In the lab, Pd2Si (P-62m) shows a volume of 13.94 Å³/atom (diffraction). We ran MS1 on Pd2Si [Fm-3m] and found that its volume per atom is 15.1 Å^3/atom.

We ran optB88-vdW on ordered GeS1.5Te0.5 [Pm] and found that its formation energy per atom is -0.23 eV/atom.

When thallium vanadium selenide (Tl3VSe4) [I-43m] ((111) biaxial strain, ε = +1.5%) is calculated with PET-OMAD-S (machine-learned potential), the volume per atom is 28.2 Å^3/atom.

When La4S2TeSeH4 [C2/m] ((001) biaxial strain, ε = +2.4%) is calculated with r²SCAN, the lowest Γ-point phonon frequency excluding acoustic modes (imaginary reported as negative) is 78.19 cm^-1, the mean clamped-ion dielectric constant is 7.207 and the orientationally averaged refractive index in the long-wavelength limit is 2.685.

We ran r²SCAN on intermetallic MnSn [P6/mmm] and found that its magnetic moment is 1.25 Bohr magnetons per atom.

When ZrK2Cl2I4 [C2/m] is calculated with PBE0, the calculated energy gap is 3.45 eV.

We ran HSE on intermetallic Sr2BaAl [P4mm] (remark: without LO-TO splitting) and found that its ω_max(Γ) is 166 cm^-1.

We ran HSE06+BSE on ordered Sc0.5In0.5N [P-4m2] (uniaxial [001] strain of +1.5%) and found that its index of refraction at 589 nm (excitons included) is 2.818.

We ran HSE on CaAgSbO4 [I-4] and found that its formation energy per atom is -1.50 eV/atom.

When intermetallic TaCuNi [P6_3/mmc] is calculated with SCAN+rVV10, the average DOS within approximately ±0.2 eV of the Fermi level is 0.652 states/eV per atom.

When ordered Mg0.5Cd0.5Se [P4/mmm] is calculated with HSEsol, the calculated energy gap is 0.24 eV.

When Ti4Hf2CN5 [P3m1] is calculated with vdW-DF-cx (remark: doubtful: it includes the strain energy of another functional's geometry), the formation energy per atom is -1.80 eV/atom.